Calculations on tetragonal LaLuAl₂O₆ (space group I4̄2m) with DFT-PBEsol yield a volume of 10.3 Å3/atom.
Calculations on rhombohedral ordered CdSe₀.₅Te₀.₅ (space group R3̄m) with DFT (LDA) yield a density ρ of 7.575 g/cm^3, a mean NN distance of 2.838 Å, a unit-cell parameter a of 4.032 Å, a cell length c of 20.15 Å and an average distance from the Cd site to its 6 nearest neighbors of 2.872 Å.
Calculations on half-Heusler LiAuSb with r2SCAN+D3(BJ) yield an electronic density of states near the Fermi level (within about 0.4 eV) of 0.405 states/eV per atom.
Calculations on tetragonal WO3 (space group P4/ncc) (-3% uniaxial strain along [110]) with DFT-PBEsol yield a uniaxial stress (tension positive) of -7.819 GPa.
With SevenNet-l3i5 (machine-learned potential), we obtain for trigonal Li₃Ag₃F₅Br (space group P3m1) a formation energy from the elements of -1.78 eV atom⁻¹.
Calculations on monoclinic Pt₂Al₉ (space group P2₁/c) ((001)-plane biaxial strain: +2.25%) with DFT-PBEsol (remark: doubtful) yield an E(ε) − E(0) of 11.25 meV atom⁻¹.
Measurements on unstrained SbSBr (Pnma) find an optical gap of 2.22 eV (optical absorption). With HSE06@PBE, we obtain for orthorhombic antimony sulfobromide (SbSBr) (space group Pnma) (biaxially strained by +2.25% in the (001) plane, cell otherwise fixed) a calculated energy gap of 2.28 eV.
With DFT-PBE, we obtain for hexagonal ordered Sn₀.₅Ge₀.₅ (space group P6₃/mmc) a formation energy from the elements of 0.20 eV atom⁻¹.
Calculations on tetragonal NbBi (space group I4₁md) ((001)-plane biaxial strain: +0.8%) with PW91 yield an E(ε) − E(0) of 1.716 meV atom⁻¹ and a mean in-plane stress (negative in compression) of 1.520 GPa.
With DFT-PBE, we obtain for TiCo2Al (space group P4/mmm) (+3% biaxial strain in the (110) plane) a cell length c of 3.018 Å and a mean NN distance of 2.557 Å.
Measurements on InGaP2 (alloy, F-43m) find a band gap of 1.9 eV (295 K). Calculations on InGaP2 (space group P3m1) with HSE06@PBE yield a calculated energy gap of 1.44 eV.
Calculations on hexagonal Ti₄InAlN₂ (space group P6̄m2) ((112̄0)-plane biaxial strain: +2.4%) with PET-OMAD-S (machine-learned potential) yield a volume of 13.9 Å3/atom.
With DFT (LDA), we obtain for orthorhombic MnPtNi₂ (space group Cmmm) (remark: not the ground state) a magnetization M of 1.24 μB per atom.
With DFT-PBEsol, we obtain for rhombohedral Mn₂Fe₄CdGe (space group R3̄m) an electronic density of states near the Fermi level (within about 0.2 eV) of 1.439 states/eV per atom, a spin polarization near EF of -2.62 % and a maximum site-projected spin moment of 1.946 μ_B.
Calculations on cubic Sr₂HfGeO₆ (space group Fm3̄m) (using the Sr₂HfSnO₆ cell parameters) with DFT (r2SCAN) yield a calculated energy gap of 3.95 eV.
With DFT-PBE, we obtain for tetragonal BaCo₂Bi₂O (space group P4/mmm) (biaxially strained by -2.25% in the (001) plane, cell otherwise fixed) a magnetization M of 0.53 μB per atom.
Calculations on BaCaTi2O6 (space group Fm-3m) (+1% biaxial strain in the (110) plane) with rigid-ion Morse (force field) yield an E(ε) − E(0) of 2.623 meV atom⁻¹ and a mean in-plane stress (negative in compression) of 3.406 GPa.
Calculations on Sn (space group Fm-3m) with RPBE yield an electronic density of states near the Fermi level (within about 0.4 eV) of 0.528 states/eV per atom.
Calculations on tetragonal Cd₄Mg₃ZnTe₈ (space group I4̄m2) with DFT-PBEsol yield a volume of 33.1 Å3/atom.
Calculations on tetragonal Mn₆Co₂CN (space group P4/mmm) (using the Mn₆Hg₂CN cell parameters) with DFT-PBE yield a mean NN distance of 2.180 Å and an average distance from the Co site to its 12 nearest neighbors of 2.853 Å.
Calculations on orthorhombic LiAlTi₂O₆ (space group Pmm2) with DFT-PBE (remark: doubtful) yield a harmonic mean of the directional hole effective masses of 3.593 m_e.
With MS2, we obtain for tetragonal lithium niobate (LiNbO₃) (space group P4/mbm) (remark: doubtful: it includes the strain energy of another functional's geometry) a ΔE (vs. R3c phase) of 123.2 meV atom⁻¹.
With GFN1-xTB (tight binding), we obtain for orthorhombic HfZrTi₂S₈ (space group Cmm2) ((001)-plane biaxial strain: -1%) a volume of 20.1 Å3/atom.
Calculations on orthorhombic SnSO₅ (space group Pnma) with DFT-PBE yield a formation energy from the elements of -1.23 eV atom⁻¹.